DFT results

When YMg2Ag4Zn (R-3m) is calculated with r2SCAN, the volume is 19 Å³/atom. We ran r2SCAN on BeInAlS4 (I-4) and found that its volume is 21 Å³/atom. We ran r2SCAN on Mg5PdCu4 (P4/mmm) and found that its volume is 15 Å³/atom. When MnUO4 (manganese monouranate) (Cmmm) is calculated with r²SCAN+U, the volume is 13 Å³/atom. When MnUO4 (Imma) is measured, the volume is 13.06 Å³/atom (diffraction). When ScCsTe3O8 (P-1) is calculated with r2SCAN, the volume is 18 Å³/atom. We ran r²SCAN+U on CaVC2O6 (R-3) and found that its volume is 11 Å³/atom. We ran r²SCAN+U on PuFeBaO6 (P-31c) and found that its volume is 16 Å³/atom. We ran r2SCAN on Pt3Pd4Zr (Immm) and found that its volume is 16 Å³/atom.